Within HSE06 hybrid DFT, NaB3H8 (space group Pmn21) is found to have a calculated band gap E_g of 6.94 eV.
KInTe2 (space group I4/mcm) was studied in HSE06 hybrid DFT, where its calculated band gap E_g equals 1.72 eV.
Within HSE06 hybrid DFT, Mg2AsN3 (space group Cmc21) is found to have a calculated band gap E_g of 4.10 eV.
scandium(III) sulfide (space group C2/m) was studied in r2SCAN meta-GGA, where its calculated band gap E_g equals 1.31 eV. In experiments on Sc2S3 (Fddd), the band gap is 2.78 eV.
Within HSE06 hybrid DFT, KCuHfS3 (space group Cmcm) is found to have a calculated band gap E_g of 1.64 eV. Measurements on KCuHfS3 (Cmcm) find a band gap of 1.7 eV (powder, diffuse reflectance).
Within r2SCAN meta-GGA, AgZnInTe3 (space group Cm) is found to have a calculated band gap E_g of 0.55 eV.
Within GW (G0W0 from HSE06), RbCu2Br3 (space group Cmcm) is found to have a calculated band gap E_g of 3.74 eV.
stannite copper magnesium tin sulfide was studied in HSEsol, where its calculated band gap E_g equals 1.59 eV. In the lab, Cu2MgSnS4 (I-42m) shows a band gap of 1.6 eV.
ZrNiSb (space group Pnma) was studied in r2SCAN meta-GGA, where its calculated band gap E_g equals 0.00 eV.
Within HSE06 hybrid DFT, LaZrTa3O11 (space group C2) is found to have a calculated band gap E_g of 4.96 eV.
Tl2Sr2O5 (space group Cmc2_1) was studied in GW (G0W0 from HSE06), where its calculated band gap E_g equals 2.77 eV.
Within HSE06 hybrid DFT, CuInSiTe4 (space group I-4) is found to have a calculated band gap E_g of 1.75 eV.
Within DD-r²SCANH with spin-orbit coupling, RbNaPbO3 (space group P21/m) is found to have a calculated band gap E_g of 3.49 eV.
Within HSE06 hybrid DFT, Li2MgCl4 (space group Imma) is found to have a calculated band gap E_g of 6.89 eV.
Within HSE06 hybrid DFT, AgMgGaSe3 (space group Cc) is found to have a calculated band gap E_g of 1.83 eV.
2H-YCuO2 was studied in HSE06 hybrid DFT, where its calculated band gap E_g equals 3.95 eV. As measured, YCuO2 (phase not stated) has an optical gap of 3.5 eV.